Computed values

FeCoB2 (Pmn21), +1.5% uniaxial strain along [010] | DFT (PBEsol) | volume per atom: 7.7 Å³ per atom
TaAs (I41md), +0.5% biaxial strain in the (001) plane | DFT (PBEsol) | cell parameter a: 3.449 Å | unit cell dimension c: 11.53 Å | theoretical density: 12.39 g/cm³ | mean nearest-neighbour distance: 2.598 Å | smallest first-neighbour distance of arsenic: 2.598 Å | largest As–ligand distance in the first coordination shell: 2.614 Å [experiment: unstrained TaAs (body-centred tetragonal NbAs type, I41md): a = 3.435, c = 11.641 Å (literature crystal structure determination)]
ordered Ti0.375Hf0.25Zr0.375Si (Pmm2) | r2SCAN meta-GGA (remark: doubtful: it includes the strain energy of another functional's geometry) | formation energy from the elements: -0.49 eV atom⁻¹
Li2AgAl (Fm-3m) | DFT (PBEsol) | bulk modulus B0: 49 GPa
ThGeO4 (I41/a), -1.5% biaxial strain in the (001) plane | r2SCAN meta-GGA | cell parameter a: 5.075 Å | unit cell dimension c: 11.73 Å | theoretical density: 8.107 g/cm³ | mean nearest-neighbour distance: 1.861 Å | smallest first-neighbour distance of germanium: 1.761 Å | largest Ge–ligand distance in the first coordination shell: 1.761 Å [experiment: unstrained ThGeO4 (scheelite (α), I41/a): density 7.98 g/cm³ (directly measured density); unstrained ThGeO4 (scheelite, I41/a): a = 5.14, c = 11.54 Å]
ordered CaHf0.5Zr0.5O3 (P4/mmm), at 10 GPa | SevenNet-l3i5 (machine-learned potential) | volume per atom: 13.4 Å³ per atom
Bi2AsSb3Se4Te5, sheet, -2.4% uniaxial strain along a shortest lattice vector | DFT-LDA (remark: doubtful) | CBM depth below vacuum: 4.53 eV
brucite MgH2O2 (P-3m1), +6.75% shear strain between [0001] and [1-100] | PBE+D3(BJ) | mean nearest-neighbour distance: 1.195 Å | smallest first-neighbour distance of magnesium: 2.090 Å | largest Mg–ligand distance in the first coordination shell: 2.103 Å
LaTe (P63mc) | r2SCAN meta-GGA | formation energy from the elements: -1.22 eV atom⁻¹ [experiment: LaTe (Fm-3m): formation enthalpy -279.2 kJ/mol (298 K, Knudsen effusion mass spectrometry)]
Sb2STe2, sheet, -1.2% biaxial strain in its plane | r2SCAN meta-GGA | mean nearest-neighbour distance: 2.684 Å | thickness d from the bottommost to the topmost atom: 7.518 Å | smallest first-neighbour distance of sulfur: 2.451 Å | largest S–ligand distance in the first coordination shell: 2.451 Å
Co3Pt2Cu3 (P4mm) | DFT (PBE) | net magnetization: 0.72 Bohr magnetons per atom
Ti8Al2C3N3 (P-3m1) | DFT (PBEsol) | formation energy from the elements: -1.37 eV atom⁻¹